DFT results

Within DFT-PBE, tetragonal Pb3Sn2Ge5 (space group I-4m2) is found to have a density of states within about 0.2 eV of the Fermi energy of 0.134 states/eV per atom.
Within rSCAN, orthorhombic perovskite BTO (5 GPa) is found to have a computed bandgap energy of 2.37 eV. Experimentally, BaTiO3 (P4mm) at ambient pressure has a band gap of 3.2 eV.
trigonal GaIn3S4 (space group P3m1) was studied in HSE06@PBE, where its computed minimum direct band gap equals 1.513 eV.
Ba2BiSbO6 (space group Fm-3m) (-1.2% biaxial strain in the (001) plane) was studied in revPBE, where its computed bandgap energy equals 1.88 eV.
Within DFT-PBEsol, tetragonal SnLiS3 (space group P4mm) is found to have a density of states within about 0.2 eV of the Fermi energy of 0.335 states/eV per atom.
tetragonal Co4MgO5 (space group I-4m2) was studied in rigid-ion Morse (force field), where its atomic volume equals 12.0 A^3/atom.
Within DFT (r2SCAN), monoclinic Cu3PS4 (copper thiophosphate) (space group Pm) is found to have a volumetric mass density of 4.165 g cm⁻³ and an avg. NN distance r_NN of 2.174 angstrom.
rhombohedral AlPtMo3Nb3 (space group R3) was studied in DFT-PBEsol, where its density of states within about 0.2 eV of the Fermi energy equals 1.179 states/eV per atom.
rhombohedral In3AlO6 (space group R3) was studied in DFT (r2SCAN) (remark: doubtful: it includes the strain energy of another functional's geometry), where its E_f equals -2.19 eV/atom.
orthorhombic Ti5NbHf2Si8 (space group Pmm2) was studied in vdW-DF-cx, where its density of states within about 0.4 eV of the Fermi energy equals 0.576 states/eV per atom.
A 2D sheet of GaSbSeTe2 (in the InSbSeTe2 lattice) was studied in DFT (r2SCAN), where its computed bandgap energy equals 0.42 eV.
Within DFT (r2SCAN), Cs2Fe4GeO9 (space group C2) is found to have a magnetic moment of 0.00 μ_B/atom.
Within DFT-PBE, rutile-type silica is found to have an atomic volume of 8.1 A^3/atom. Experiment gives it a volume of 7.75 Å³/atom (diffraction).
Within PBE+U, orthorhombic Ga2Mn2Lu2O9 (space group Pbam) is found to have a largest atomic spin magnetic moment of 3.830 Bohr magnetons.
hexagonal MoWS2Te2 (space group P-6m2) was studied in r2SCAN+rVV10, where its lowest zone-center optical phonon frequency (negative if imaginary) equals 24.31 cm-1.
tetragonal CSi7 (space group P-4m2) was studied in GFN1-xTB (tight binding), where its bulk modulus B_0 equals 107 GPa.